Calculated properties

| Formula | Symmetry | lab value | Theory | Electron effective mass m* [mₑ] |
|---|---|---|---|---|
| BaGd2Te4 | Pnma | - | r²SCAN+rVV10 | 0.49 |
| wurtzite CuI | P63mc | CuI (F-43m): electron mass 0.3 m_e (quoted handbook value) | r²SCAN+rVV10 | 0.19 |
| Rb3CrBr6 | R-3c | - | r²SCAN+U+rVV10 | 7.00 |
| Li4YSbO6 | C2 | - | r2SCAN | 0.54 |
| Mn2Cl3F | C2/m | - | r²SCAN+U+rVV10 | 2.50 |
| beta-calcium metaphosphate | - | - | r2SCAN | 0.56 |
| Ca2InTaO6 | C2/m | - | r2SCAN | 0.66 |
| C12H9ClN2O4S | Cc | - | r²SCAN+rVV10 | 5.70 |
| KNaCe2S4 | Imma | - | r²SCAN+rVV10 | 0.88 |
| Bi4CoS7 | C2/m | - | r2SCAN | 13.00 |
| Li2PdO2 | Immm | - | r2SCAN | 0.98 |
| CsLa2CuSe3S | Cmcm | - | r²SCAN+rVV10 | 0.66 |
| Cs2RbCrH6 | Fm-3m | - | r2SCAN | 0.79 |
| americium dibromide (AmBr2) | Pnma | - | r²SCAN+rVV10 | 0.38 |
| Na3TcBr7 | Cm | - | r²SCAN+rVV10 | 9.10 |
| C26H40FeN2O2 | P-1 | - | r²SCAN+rVV10 | 17.00 |
| KHo(SO4)2·H2O | P21/c | - | r2SCAN | 0.58 |
| Ba3Sr2Ca4Mg3Si6O24 | P3 | - | r2SCAN | 0.44 |
| LiSi2B | P42/nmc | - | r2SCAN | 0.53 |
| Fr2CeCuCl6 | Fm-3m | - | r²SCAN+U | 16.00 |
| CaAuScTe3 | Cmcm | - | r²SCAN+rVV10 | 0.83 |
| K3ClF2 | Immm | - | r²SCAN+rVV10 | 0.53 |
| Ca2CuFeO3S | P4/nmm | - | r2SCAN | 13.00 |
| Na5HF4 | R-3m | - | r2SCAN | 0.57 |
| Hg3HfTe2F6 | P-3m1 | - | r²SCAN+rVV10 | 0.61 |
| Tutton's salt Cs2Mn(SO4)2·6H2O | - | - | r²SCAN+U | 0.51 |
| Sr4Ce3NpN8 | R-3m | - | r2SCAN | 3.70 |
| ZnMnIn2Br6 | P1 | - | r²SCAN+U+rVV10 | 1.20 |
| TlMnScS3 | Cmcm | - | r2SCAN | 2.30 |
| scandium tellurate (Sc2TeO6) | P321 | - | r2SCAN | 0.98 |
| La12SnGe4S28 | P1 | - | r2SCAN | 3.30 |
| GdInPo2 | R-3m | - | r²SCAN+rVV10 | 0.63 |